| formula | symmetry | case | experiment | method | remark | result |
|---|---|---|---|---|---|---|
| cubic RuSe2 | - | at the r2SCAN geometry | - | HISS | - | calculated Eg (direct) 1.74 eV |
| rhenium chloride ReCl3 | R-3m, rhombohedral | - | formation enthalpy -263.6 kJ/mol, or -0.683 eV/atom (hexagonal, 298 K) | HSE | it relaxed far from the starting structure | formation energy from the elements -0.8 eV/atom |
| SrN2O6 | Pa-3, cubic | - | formation enthalpy -988.72 kJ/mol (298.15 K) | HSE | - | formation energy from the elements -1.1 eV/atom |
| TlAsSe2 | P21/c | - | volume 27.29 Å³/atom (293 K, diffraction) | r2SCAN+D4 | - | volume per atom 28 A^3/atom |
| In6S7 | P21/m | - | band gap 0.64 eV (single crystal, electrical conductivity and Hall coefficient against temperature) | HSE | - | calculated band-gap energy 0.9 eV |
| full-Heusler SnHfNi2 | - | - | Debye temperature 280 K (Heusler) | BLYP | - | longitudinal sound velocity 4.13 km/s; transverse sound velocity 1.82 km/s; Debye temp. 237 K |
| tetragonal rutile SnO2 | - | - | - | HSE06+D3 | - | highest zone-center phonon frequency with LO-TO splitting 797 cm^-1 |
| TiRh3 | Pm-3m | - | - | LDA | - | formation energy from the elements -0.7 eV/atom |
| C15 TaV2 | Fd-3m | - | volume 15.29 Å³/atom (diffraction) | revPBE | - | volume per atom 15 A^3/atom |
| orthorhombic PdSe2 | - | r2SCAN+rVV10 optimized structure | band gap 0.4 eV (powder, resistivity) | LAK | - | calculated band-gap energy 0.1 eV |
| Ce-Sn compound CeSn3 | Pm-3m, cubic | - | - | LDA | - | local spin moment on Ce 0.00 Bohr magnetons |
| Ag2MoO4 | Fd-3m | - | optical gap 3.38 eV (the highest of five samples, the lowest being 3.30 eV, at an unstated temperature, by diffuse reflectance, on a powder) | B3LYP | - | calculated band-gap energy 3.9 eV |
| Co-Al compound Co2Al5 | P63/mmc, hexagonal | - | Debye temperature 601 K (single crystal, calorimetric, relaxation calorimetry) | r2SCANh | - | Debye temp. 655 K |
| Pb5S2I6 | C2/m, monoclinic | - | optical gap 2.0 eV (approximate value, reflection spectra) | BEEF-vdW | - | calculated Eg (direct) 1.95 eV |
| VPbO3Cl | Pnma, orthorhombic | - | - | r2SCAN+rVV10, corrected for spin-orbit coupling | - | formation energy from the elements -2.1 eV/atom |
| molybdenum fluoride MoF5 | C2/m, monoclinic | - | a = 9.65, b = 14.245, c = 5.31 Å (293 K, powder XRD, on the paper's own axes) | LAK | - | cell length a 9.369 Å; cell length b 14.094 Å; c lattice constant 4.916 Å; angle β between lattice vectors a and c 98.96 ° |
| potassium molybdenum oxide K3Mo10O30 | C2/m, monoclinic | - | - | PBE+U | - | net spin moment 0.0 Bohr magnetons per atom |
| cubic LuH2 | - | - | a = 5.034 Å (fluorite, 298 K) | HSE06+D3 | - | cell length a 4.954 Å |
| rock-salt ZrC | Fm-3m | - | C44 159.3 GPa (rock salt, single crystal) | HSE | - | C33 495 GPa; C44 175 GPa; C66 175 GPa |
| berthierite (FeSb2S4) | Pnma | - | Debye temperature 247 K (orthorhombic berthierite, ceramic, calorimetric, heat capacity below 6 K) | MS2 | - | longitudinal sound velocity 4.29 km/s; transverse sound velocity 2.62 km/s; Debye temp. 314 K |
| Nb-Au compound Nb3Au | Pm-3n, cubic | - | - | optB86b-vdW | - | net spin moment 0.0 Bohr magnetons per atom |
| NaCl-type YbSe | - | - | - | r²SCAN | - | isotropic shear modulus 43.9 GPa; aggregate Young's modulus 104 GPa; ν (polycrystalline) 0.190; C11 147 GPa; C12 10.7 GPa; C13 10.7 GPa |
| alpha-Li3N | - | - | formation enthalpy -165 kJ/mol, or -0.428 eV/atom (298 K) | SCAN | - | formation energy from the elements -0.5 eV/atom |
| diamond-cubic Ge | Fd-3m | on the r2SCAN structure | - | G0W0 and the Wannier-Mott model, for the lowest exciton, which may be dark or indirect | with the binding by the Wannier–Mott model | calculated optical gap E_opt 0.77 eV |
| KTiO(AsO4) | Pna21 | - | optical gap 3.15 eV (along c, polarized transmission) | PBE0 | - | calculated Eg (direct) 5.80 eV |
| RbClO3 | R3m, rhombohedral | - | - | r2SCANh | - | calculated Eg (direct) 6.66 eV |
| orthorhombic SrH2 | - | - | formation enthalpy -42.3 kcal/mol (distorted PbCl2 type) | LAK | - | formation energy from the elements -0.7 eV/atom |
| lithium copper titanium sulfide LiCu3TiS4 | P-43m, cubic | - | - | optB88-vdW | - | volume per atom 18 A^3/atom |
| zircon-type VGdO4 | - | - | - | PBE+D3 | in its own antiferromagnetic order | net spin moment 0.0 Bohr magnetons per atom |
| BaGd2ZnO5 | Pnma | - | - | HSE06+D3 | - | local spin moment on Gd 6.87 Bohr magnetons |
| mullite-type Ga4Bi2O9 | - | - | - | r²SCAN | - | isotropic shear modulus 57.2 GPa; ν (polycrystalline) 0.264; C11 138 GPa; C12 74.4 GPa; C13 59.5 GPa; C33 223 GPa |
| cubic BaZrO3 | Pm-3m | - | - | GGA-PBE | the highest of several | zone-centre longitudinal optic mode frequency 662 cm^-1 |